Simulation summary

When strontium niobium oxide (Sr5Nb4O15) (P-3c1, trigonal) is calculated with HSE, the calculated band gap is 4.39 eV. Experimentally, it has a band gap of 4.04 eV (powder, diffuse reflectance onset).

When MnPO3F·2H2O (P-1, triclinic) is calculated with r2SCAN+U+rVV10, the average manganese spin moment with its induced spin polarisation included is 5 Bohr magnetons.

We ran r²SCAN on the Hf-Ag-Au-Zn compound HfAgAuZn (F-43m, cubic) and found that its bulk modulus B is 142 GPa.

We ran r2SCAN+U shifted to the HSE06 gap on magnesium molybdenum oxide (MgMo2O4) (Fd-3m, cubic) and found that its optical absorption coefficient for vertical transitions at a wavelength of 589 nm is 0.00 per μm and its ideal solar conversion efficiency of a 0.5 micron thick PV cell without phonon-assisted absorption is 5.1 %.